tetragonal LiAgAl₂Se₄ (space group #121), Cd_Ag, substitution level 1/5
functional: HSE
calculated width of the largest electronic gap close to EF: 2.379 eV
calculated gap between the highest occupied and lowest unoccupied levels: 0.000 eV

tetragonal CaAg₂SnS₄ (space group #121)
functional: HSE
calculated width of the largest electronic gap close to EF: 2.116 eV
calculated gap between the highest occupied and lowest unoccupied levels: 2.116 eV

2H delafossite AgAlO₂, Pt_Al, doped with 25% platinum
functional: r²SCAN
calculated width of the largest electronic gap close to EF: 0.527 eV
calculated gap between the highest occupied and lowest unoccupied levels: 0.000 eV
observed: undoped AgAlO2 (Pna21): band gap = 2.83 eV

V2O5 (space group Fdd2), neutral H interstitial, 28-atom cell
functional: r²SCAN
calculated width of the largest electronic gap close to EF: 2.599 eV
calculated gap between the highest occupied and lowest unoccupied levels: 0.476 eV
observed: undoped V2O5 (Pmmn): band gap = 2.06 eV (powder, diffuse reflectance)

triclinic Mo₄STe₇ (space group #1)
functional: HISS
calculated width of the largest electronic gap close to EF: 1.001 eV
calculated gap between the highest occupied and lowest unoccupied levels: 1.001 eV

alpha-NiMoO₄ (space group #12), Si_Ni (site 2 of 2), substitution level 1/4
functional: HSE
remark: doubtful
calculated width of the largest electronic gap close to EF: 1.859 eV
calculated gap between the highest occupied and lowest unoccupied levels: 1.161 eV
cell spin magnetic moment: 4 Bohr magnetons
highest spin magnetic moment among all atomic sites: 1.695 Bohr magnetons
observed: undoped NiMoO4 (C2/m): optical gap = 2.81 eV (powder, UV-Vis diffuse reflectance)

Ba5In4S7Te4 (space group Imm2), Sr substituting for Ba (site 1 of 3), 10% Sr
functional: r²SCAN
calculated width of the largest electronic gap close to EF: 1.690 eV
calculated gap between the highest occupied and lowest unoccupied levels: 1.690 eV
observed: undoped Ba5In4S7Te4 (Imm2): band gap = 2.13 eV (optical absorption edge)

Sc2GaAlN4 (space group P2/m), Cd substituting for Al, 1 in 4
functional: HSE
calculated width of the largest electronic gap close to EF: 2.425 eV
calculated gap between the highest occupied and lowest unoccupied levels: 0.000 eV